Computed values

1. rhombohedral LaFeO₃, -2% uniaxial deformation along [0001]: r²SCAN (remark: doubtful: the average over energy may be far from the value at the Fermi level itself, and can even change the other way) DOS within ~0.2 eV of E_F 0.205 states/eV per atom
2. monoclinic K₂CdThTe₂S₂ (space group P2/m): PET-MAD-S 1.6+D3(BJ) (machine-learned potential) Debye temperature from elastic wave velocities 206.8 K
3. B2 FeSi, +3% biaxial strain parallel to (001): GGA-PBEsol (remark: without LO-TO splitting) top zone-centre optical mode 290 1/cm; vs experiment: unstrained FeSi (cubic B20, P213): highest zone-centre phonon 436 cm⁻¹ (Raman scattering)
4. tetragonal MoZn₂Al (space group P4/mmm): GGA-PBEsol V/N 14 A^3/atom
5. orthorhombic Ta₂VSi₆ (space group C222): DFT-LDA (remark: doubtful: it includes the strain energy of another functional's geometry) formation energy per atom -0.5 eV/atom
6. LiSnP (space group P3m1): r²SCAN (remark: doubtful) electron band mass 0.48 mₑ
7. RbGaF3 (space group P-1): HSE06+BSE ground-state direct-exciton binding energy 1.917 eV, photon energy of the first optically allowed exciton resonance 4.589 eV, n at 589 nm including e–h interaction 1.631
8. cubic Ca₆Mg₂N (space group Fm3̄m): SOGGA (remark: without LO-TO splitting) top zone-centre optical mode 322 1/cm
9. TaPt2Ag (space group I4/mmm), on the lattice of HfPt2Ag: HSEsol DOS within ~0.2 eV of E_F 0.313 states/eV per atom, mean Fermi velocity ⟨v_F⟩ 2.519 10⁵ m/s
10. monoclinic KH₂N (space group P2₁/m): r²SCAN K-site bond length averaged over the 9 nearest neighbours 2.826 Å
11. cubic Co₄N (space group Pm3̄m), +2.4% biaxial strain parallel to (001): r²SCAN+rVV10 V/N 10 A^3/atom
12. Mg4Sc3Ag (space group Im-3m): r²SCAN V/N 22 A^3/atom
13. Sc2HfIn (space group P4/mmm): DFT-LDA V/N 21 A^3/atom
14. orthorhombic Ta₃Sn (space group Cmmm): DFT-LDA V/N 18 A^3/atom; vs experiment: Ta3Sn (Pm-3n): volume 18.36 Å³/atom (diffraction)
15. GeSiS4 (space group I-4): PET-MAD-S 1.6 (machine-learned potential) bulk elastic modulus 27 GPa
16. LiZr3 (space group Cmcm): PET-MAD-S 1.6 (machine-learned potential) V/N 22 A^3/atom
17. rhombohedral GeSc₂Te₄ (space group R3̄m), +1.5% biaxial strain parallel to (0001): r²SCAN+rVV10 strain perpendicular to the (0001) plane -1.006 %
18. monoclinic LiTa₃O₈ (space group Cm): r²SCAN+D3(BJ)-ATM average high-frequency dielectric constant 4.075, polarization-averaged long-wavelength refractive index 2.019
19. Sr2Cu2HfSe5 (space group C2/m): r²SCAN formation energy per atom -1.5 eV/atom
20. tetragonal Lu₂PdAg (space group P4/mmm), lattice parameters set to Y₂PdAg values: r²SCAN (remark: doubtful) mean Fermi velocity ⟨v_F⟩ 5.836 10⁵ m/s
21. rhombohedral SnBiTe₃ (space group R3̄): HSE06+D3(BJ) V/N 33 A^3/atom
22. tetragonal Rb₂Li₂SSe (space group P4mm): RS-DDH calculated direct gap E_g,dir 4.398 eV
23. monoclinic ZrSn₃TeSe₇ (space group Pm): rVV10 V/N 28 A^3/atom
24. cubic Ba₂InPO₆ (space group Fm3̄m): GGA-PBEsol (remark: doubtful) static ε_r 20
25. monoclinic CuAgCdSiS₂Te₂ (space group C2): GGA-PBEsol shear sound speed (polycrystalline) 1.875 km/s, Debye temperature from elastic wave velocities 217.3 K
26. trigonal PbGe₈Si₃ (space group P3m1), +0.75% [11̄00]/[112̄0] shear strain: r²SCAN lowest ω_opt(Γ) (< 0 if imaginary) 33.61 1/cm
27. orthorhombic Ga₂AlN₃ (space group Imm2), +2% biaxial strain parallel to (001): PBEsol on HSE06 bands + spin-orbit coupling electron mobility averaged over all directions at 300 K 1271 cm²/Vs, average electron mobility in the strained plane at 300 K 1277 cm²/Vs, μ_e at 300 K (⊥ strained plane) 1259 cm²/Vs, isotropically averaged hole mobility (T = 300 K) 78.23 cm²/Vs, average hole mobility in the strained plane at 300 K 70.08 cm²/Vs, p-type carrier mobility at 300 K, perpendicular to the plane of applied strain 94.51 cm²/Vs
28. SnSe2 (space group I-42d), -4.5% uniaxial strain along [110], other dimensions held: HSE calculated direct gap E_g,dir 2.258 eV, energy relative to the unstrained structure 4.040 meV per atom, uniaxial stress σ (positive in tension) -0.911 GPa; vs experiment: unstrained SnSe2 (CdI2 type, P-3m1): smallest direct gap 1.62 eV (single crystal, 300 K, forbidden direct transitions, optical absorption edge)
29. tetragonal BaSrGa₂Al₂ (space group P4mm): DFT-LDA DOS within ~0.4 eV of E_F 0.389 states/eV per atom
30. orthorhombic Cr₂FeAl (space group Pmmm), +2.4% biaxial strain parallel to (001): GGA-PBEsol (remark: doubtful) maximum first-shell bond length around aluminum 2.964 Å, strain perpendicular to the (001) plane -1.644 %
31. rhombohedral NiWF₆ (space group R3̄): PBEsol+SOC maximum local spin moment 1.358 μB, magnitude of the largest atomic orbital magnetic moment 0.291 μB
32. tetragonal La₅Ag (space group P4/mmm): PET-OMat-S (machine-learned potential) bulk elastic modulus 27 GPa